Simulation summary

Formula	Symmetry	Case	Method	Remark	Result	experiment
geikielite (MgTiO3)	R-3	-	HSE06	-	calculated least direct gap 5.40 eV; density 3.92 g/cm³; energy above competing phases -9 meV/atom	band gap = 3.7 eV (geikielite), density = 3.91 g/cm³ (298 K)
barium erbium copper sulfide BaErCuS3	Cmcm	-	HSE06	4f levels left out	calculated least direct gap 2.28 eV	-
potassium copper arsenide K2CuAs	Cmcm	-	HSE06	-	calculated least direct gap 2.02 eV	-
rubidium lutetium fluoride RbLu2F7	Cmmm	-	HSE06	-	calculated least direct gap 8.75 eV	-
manganese chromium selenide MnCrSe2	C2/m	-	HSE06	-	calculated least direct gap 1.80 eV	-
ISbTe	C2/m	-	HSE06	-	calculated least direct gap 1.62 eV	-
Ba3La2Ti3O12	R3	no spin	r2SCAN+U	-	calculated least direct gap 3.61 eV	-
cesium barium calcium antimonide Cs2BaCaSb2	P-4m2	-	HSE06	-	calculated least direct gap 1.85 eV	-
cesium manganese iron selenide CsMnFeSe3	C2/m	-	r2SCAN+rVV10	-	calculated least direct gap 1.33 eV	-
MgS	P42/mnm	-	HSE06	-	calculated least direct gap 4.49 eV	-
RbZn4P3	P4/mmm	-	r2SCANh	-	calculated least direct gap 1.00 eV; density 4.42 g/cm³	-
beryllium tungsten fluoride BeW2F8	C2	-	r2SCAN+U	-	calculated least direct gap 4.37 eV	-
strontium iron nitride SrFe2N3	P21/c	-	r²SCAN	-	calculated least direct gap 0.52 eV	-
thallium fluoride TlF	Cmcm	-	HSE06	-	calculated least direct gap 2.89 eV	-
rubidium gold bromide RbAuBr4	P21/c	-	HSE06	-	calculated least direct gap 2.52 eV; calculated band gap with spin-orbit coupling 2.40 eV	-
titanium ruthenium oxide TiRuO4	P21/c	-	r2SCAN+U	-	calculated least direct gap 0.41 eV	-
mercury scandium fluoride HgSc2F8	C2/m	-	HSE06	-	calculated least direct gap 5.57 eV	-
beta-Br4Si	-	-	r2SCAN+D4	-	calculated least direct gap 4.75 eV	-
rubidium platinum iodide Rb2PtI6	Fm-3m	-	HSE06	-	calculated least direct gap 1.00 eV	optical gap = 1.33 eV (powder)
monoclinic Cu2SiS3	Cc	-	HSE06	-	calculated least direct gap 2.48 eV	band gap = 2.56 eV (powder)
Hg2SO4	P2/c	-	HSE06	-	calculated least direct gap 4.07 eV	-
AgFPbS	P4/nmm	-	HSE06	-	calculated least direct gap 2.63 eV	-
cesium copper iron bromide Cs2CuFeBr6	I4/mmm	-	r2SCANh	-	calculated least direct gap 1.21 eV; density 4.75 g/cm³	-
zinc tin fluoride ZnSn2F6	R3	-	HSE06+D3	-	calculated least direct gap 4.93 eV; density 4.58 g/cm³; energy above competing phases 82 meV/atom	-
strontium samarium zirconium fluoride Sr3Sm2Zr4F28	I-42m	-	PBE0	4f levels left out	calculated least direct gap 9.26 eV	-
silver mercury sulfide Ag2HgS2	C2/m	-	HSE06	-	calculated least direct gap 1.39 eV	-
potassium thallium gallium oxide KTlGa2O4	R-3	-	r²SCAN	-	calculated least direct gap 3.48 eV	-
BiClO2Zn	P4mm	-	HSE06	-	calculated least direct gap 4.16 eV	-
GeO5Sr3	P4/ncc	-	HSE06	-	calculated least direct gap 4.59 eV; density 4.81 g/cm³; energy above competing phases 3 meV/atom	-
CsBi2Br7	P42/m	-	HSEsol	-	calculated least direct gap 3.89 eV; calculated band gap with spin-orbit coupling 3.23 eV; density 4.20 g/cm³; energy above competing phases 108 meV/atom	-
melilite-type Ba2CuGe2O7	-	-	r²SCAN	-	calculated least direct gap 1.43 eV	-
lanthanum indium aluminum oxide La2InAlO6	R-3	-	HSE06	-	calculated least direct gap 6.02 eV	-